DFT results

Q: What does the bands' velocities (r²SCAN, with PBEsol's spin-orbit correction) give for Li2Pd3Au7 (space group Fmmm, No. 69)?
A: The intraband plasma energy at the r2SCAN level is 5.44 eV.

Task: estimate the r²SCAN result for B2 ScCd (space group Pm-3m).
Answer: intraband plasma energy at the r2SCAN level 4.40 eV, electrical resistivity of a square nanowire 8 nm wide at 300 K (r2SCAN) 27.9 uOhm cm, r2SCAN electron-phonon resistivity at 77 K in the Ziman approximation 3.28 uOhm cm, electron mean free time in the Drude model at 300 K 13.82 fs, temperature coefficient of the phonon-limited resistivity at 300 K in r2SCAN 0.355 % per K and resistivity ratio of the least conductive to the most conductive direction at the r2SCAN level 1.00

Q: What does r²SCAN give for Ho4HfIr5 (space group P4/mmm, No. 123)?
A: The intraband plasma energy at the r2SCAN level is 4.16 eV, the electrical resistivity of a square nanowire 8 nm wide at 300 K (r2SCAN) is 13.3 uOhm cm, the r2SCAN electron-phonon resistivity at 77 K in the Ziman approximation is 2.04 uOhm cm, the electron transport lifetime τ_tr at 300 K (Drude model, r2SCAN) is 28.2 fs, the phonon-limited temperature coefficient of resistivity α (300 K) is 0.346 % per K and the resistivity ratio of the least conductive to the most conductive direction at the r2SCAN level is 2.03.

Task: estimate the r²SCAN result for La7Pt5 (space group C2/m, No. 12).
Answer: intraband plasma energy at the r2SCAN level 2.44 eV, electrical resistivity of a square nanowire 8 nm wide at 300 K (r2SCAN) 132.7 uOhm cm, r2SCAN electron-phonon resistivity at 77 K in the Ziman approximation 27.64 uOhm cm, electron transport lifetime τ_tr at 300 K (Drude model, r2SCAN) 6.8 fs, temperature coefficient of the phonon-limited resistivity at 300 K in r2SCAN 0.339 % per K and resistivity anisotropy ρ_max/ρ_min 1.34

Task: estimate the r²SCAN result for Cu4Se5S (space group Pmmn, No. 59).
Answer: intraband plasma energy at the r2SCAN level 3.08 eV, electrical resistivity of a square nanowire 8 nm wide at 300 K (r2SCAN) 79.8 uOhm cm, r2SCAN electron-phonon resistivity at 77 K in the Ziman approximation 17.39 uOhm cm, electron mean free time in the Drude model at 300 K 5.96 fs, temperature coefficient of the phonon-limited resistivity at 300 K in r2SCAN 0.348 % per K and resistivity ratio of the least conductive to the most conductive direction at the r2SCAN level 1.54

Q: What does r²SCAN give for Zr2InN (space group P6_3/mmc, No. 194)?
A: The intraband plasma energy at the r2SCAN level is 3.74 eV, the electrical resistivity of a square nanowire 8 nm wide at 300 K (r2SCAN) is 47.8 uOhm cm, the r2SCAN electron-phonon resistivity at 77 K in the Ziman approximation is 3.95 uOhm cm, the electron transport lifetime τ_tr at 300 K (Drude model, r2SCAN) is 11.3 fs, the temperature coefficient of the phonon-limited resistivity at 300 K in r2SCAN is 0.393 % per K and the resistivity ratio of the least conductive to the most conductive direction at the r2SCAN level is 1.14.

Q: What does r²SCAN give for Ho4PtSi3 (space group Pmm2, No. 25)?
A: The intraband plasma energy at the r2SCAN level is 2.78 eV, the electrical resistivity of a square nanowire 8 nm wide at 300 K (r2SCAN) is 45.5 uOhm cm, the r2SCAN electron-phonon resistivity at 77 K in the Ziman approximation is 9.27 uOhm cm, the electron transport lifetime τ_tr at 300 K (Drude model, r2SCAN) is 11.2 fs, the phonon-limited temperature coefficient of resistivity α (300 K) is 0.366 % per K and the resistivity ratio of the least conductive to the most conductive direction at the r2SCAN level is 3.53.

Task: estimate the r²SCAN result for LaPt2B (space group P6_222, No. 180).
Answer: intraband plasma energy at the r2SCAN level 2.72 eV, electrical resistivity of a square nanowire 8 nm wide at 300 K (r2SCAN) 55.9 uOhm cm, r2SCAN electron-phonon resistivity at 77 K in the Ziman approximation 9.66 uOhm cm, electron mean free time in the Drude model at 300 K 13.6 fs, temperature coefficient of the phonon-limited resistivity at 300 K in r2SCAN 0.364 % per K and resistivity ratio of the least conductive to the most conductive direction at the r2SCAN level 1.66

In the lab, HfN (Fm-3m) shows a plasma energy of 8.01 eV (film, 295 K, Drude-Lorentz fit to published optical spectra).
Q: What does r²SCAN give for rocksalt HfN?
A: The intraband plasma energy at the r2SCAN level is 9.32 eV, the electrical resistivity of a square nanowire 8 nm wide at 300 K (r2SCAN) is 21.9 uOhm cm, the r2SCAN electron-phonon resistivity at 77 K in the Ziman approximation is 2.25 uOhm cm, the electron transport lifetime τ_tr at 300 K (Drude model, r2SCAN) is 3.6 fs, the temperature coefficient of the phonon-limited resistivity at 300 K in r2SCAN is 0.399 % per K and the resistivity ratio of the least conductive to the most conductive direction at the r2SCAN level is 1.00.

Task: estimate the r²SCAN result for SmAg2Zn3 (space group P6/mmm, No. 191).
Answer: intraband plasma energy at the r2SCAN level 5.44 eV, electrical resistivity of a square nanowire 8 nm wide at 300 K (r2SCAN) 29.9 uOhm cm, r2SCAN electron-phonon resistivity at 77 K in the Ziman approximation 4.69 uOhm cm, electron mean free time in the Drude model at 300 K 7.44 fs, temperature coefficient of the phonon-limited resistivity at 300 K in r2SCAN 0.344 % per K and resistivity ratio of the least conductive to the most conductive direction at the r2SCAN level 1.36

Task: estimate the r²SCAN result for Li2Ni5Si (space group Pbam, No. 55).
Answer: intraband plasma energy at the r2SCAN level 3.08 eV, electrical resistivity of a square nanowire 8 nm wide at 300 K (r2SCAN) 29.8 uOhm cm, r2SCAN electron-phonon resistivity at 77 K in the Ziman approximation 2.90 uOhm cm, electron transport lifetime τ_tr at 300 K (Drude model, r2SCAN) 23.6 fs, temperature coefficient of the phonon-limited resistivity at 300 K in r2SCAN 0.377 % per K and resistivity anisotropy ρ_max/ρ_min 1.82

Task: estimate the r²SCAN result for TiNbB2 (space group Amm2, No. 38).
Answer: intraband plasma energy at the r2SCAN level 4.77 eV, electrical resistivity of a square nanowire 8 nm wide at 300 K (r2SCAN) 13.4 uOhm cm, r2SCAN electron-phonon resistivity at 77 K in the Ziman approximation 0.68 uOhm cm, electron transport lifetime τ_tr at 300 K (Drude model, r2SCAN) 15.9 fs, phonon-limited temperature coefficient of resistivity α (300 K) 0.483 % per K and resistivity ratio of the least conductive to the most conductive direction at the r2SCAN level 3.29